Calculated properties

| formula | symmetry | case | method | remark | result | expt. |
|---|---|---|---|---|---|---|
| BiSbSe2Te | R3m | - | DFT-LDA | - | Hill shear modulus 27.76 GPa; E_Hill 69.18 GPa; elastic modulus C11 96.17 GPa; elastic modulus C12 25.70 GPa; elastic modulus C13 30.33 GPa | - |
| ZrPtSe3Te | - | free-standing 2D crystal, biaxially strained in plane by -1% | CHGNet 0.3.0 (machine-learned potential) | - | E(ε) − E(0) 0.494 meV atom⁻¹; mean normal membrane stress (tension positive) -0.177 N/m | - |
| YPbPTe | P4/mmm | - | MACE-MPA-0 (machine-learned potential) | - | elastic modulus C44 14.28 GPa; Poisson's ratio (Hill) 0.298; longitudinal wave speed cL in a polycrystal 3.672 km/s; vt (polycrystal) 1.969 km/s; Debye temperature from elastic wave velocities 213.3 K | - |
| AuCu3-type ScIn3 | Pm-3m | - | DFT (PBEsol) | - | Poisson's ratio (Hill) 0.319; longitudinal wave speed cL in a polycrystal 3.726 km/s; vt (polycrystal) 1.921 km/s; Debye temperature from elastic wave velocities 228.1 K | - |
| Ga4C | R-3m | (0001) biaxial strain, ε = +0.5% | DFT (PBE) | - | mean density of states in a window of roughly ±0.4 eV centred on EF 0.304 states/eV per atom; E(ε) − E(0) 0.203 meV atom⁻¹; average in-plane stress (σxx + σyy)/2 (tensile > 0) 0.456 GPa | - |
| PtS2 | P-3m1 | under uniaxial strain of +3% in the [1-100] direction | r²SCAN+rVV10 | doubtful: it relaxed to a cell whose proportions differ from the given one's by over 8%; without LO-TO splitting | highest optical phonon frequency at Γ 339 1/cm | PtS2 (P-3m1): highest zone-centre phonon 343 cm⁻¹ (film, Raman) |
| CdAl4As4S | R3m | - | SCAN | - | hole effective mass (harmonic mean over directions) 0.315 m_e | - |
| SnSi5C3Ge3 | P3m1 | under uniaxial strain of -1% in the [0001] direction | DFT (PBE) | - | cell parameter a 3.591 Å; unit cell dimension c 17.85 Å; density 4.274 g/cm³; mean nearest-neighbor separation 2.077 Å; minimum first-shell distance around C 1.885 Å; maximum distance from C to its first-shell neighbors 2.140 Å | - |
| TaWS2Se2 | P3m1 | (0001) biaxial strain, ε = -3% | PBE+D3(BJ) | - | relative change in the (0001) interplanar spacing 0.849 % | - |
| Sr2InPO6 | Fm-3m | - | DFT-LDA | - | calculated Eg (direct) 1.510 eV | - |
| Ni4GeSi | C2/m | at a pressure of 6 GPa | DFT (PBEsol) | - | cell parameter a 6.663 Å; unit cell dimension b 3.586 Å; unit cell dimension c 6.698 Å; density 7.627 g/cm³; mean nearest-neighbor separation 2.255 Å; average nearest-neighbor distance at the 10-coordinate Ni site 2.496 Å | - |
| InGa3As4 | P-4m2 | on the lattice of InGa3P4 | DFT (PBEsol) | doubtful | mean electronic dielectric constant ε∞ 13.13; zero-frequency electronic refractive index (directional average) 3.624 | - |
| Pb2BiNbO6 | Amm2 | - | r2SCAN meta-GGA | - | cell parameter a 8.037 Å; unit cell dimension b 6.402 Å; unit cell dimension c 6.606 Å; density 7.937 g/cm³; mean nearest-neighbor separation 2.064 Å; minimum first-shell distance around Nb 1.824 Å | - |
| zinc-blende ZnTe | - | under uniaxial strain of -4.5% in the [110] direction | MACE-MPA-0 (machine-learned potential) | - | E(ε) − E(0) 11.40 meV atom⁻¹; σ (uniaxial, tension positive) -2.730 GPa | - |
| rock-salt PbTe | Fm-3m | - | HSE06 hybrid DFT | - | calculated Eg (direct) 1.205 eV | smallest direct gap 0.32 eV (rocksalt, 300 K, direct) |
| α-Hf | - | - | DFT (PBE) | without LO-TO splitting | highest optical phonon frequency at Γ 96 1/cm | - |
| PtAu7 | Fm-3m | - | EAM (force field) | - | average volume per atom 16.7 Å^3/atom | - |
| W8CoPdSi2 | P422 | - | SevenNet-0 (machine-learned potential) | - | Hill shear modulus 59.88 GPa; E_Hill 166.9 GPa; elastic modulus C11 343.5 GPa; elastic modulus C12 269.3 GPa; elastic modulus C13 202.6 GPa; elastic modulus C33 337.1 GPa | - |
| ScIn3O6 | R3 | under biaxial strain of +3% in the (0001) plane, other dimensions fixed | DFT (PBEsol) | doubtful | E(ε) − E(0) 27.57 meV atom⁻¹ | - |
| MgSiO3 | Pbcn | - | MACE-MPA-0 (machine-learned potential) | - | formation energy per atom -2.97 eV atom⁻¹ | formation enthalpy -1544 kJ/mol (Pbcn, 298 K) |
| Sr3SO6 | Cmcm | at a pressure of 2 GPa | DFT (PBE) | - | calculated Eg (direct) 1.942 eV | - |
| Ba2ZrSnO6 | P4/mmm | - | DFT (PBEsol) | - | density 6.746 g/cm³; mean nearest-neighbor separation 2.241 Å; cell parameter a 5.854 Å; unit cell dimension c 4.170 Å; average nearest-neighbor distance at the 5-coordinate Sn site 2.066 Å | - |
| InGa2Al2P5 | Cm | - | r2SCAN meta-GGA | - | formation energy per atom -0.57 eV atom⁻¹ | - |
| TiN | Fm-3m | constrained to the ZrN lattice | PET-OMAD-S (machine-learned potential) | - | longitudinal wave speed cL in a polycrystal 7.027 km/s; vt (polycrystal) 4.369 km/s; Debye temperature from elastic wave velocities 630.1 K | unstrained TiN (rock-salt (B1), Fm-3m): Debye temperature 636 K |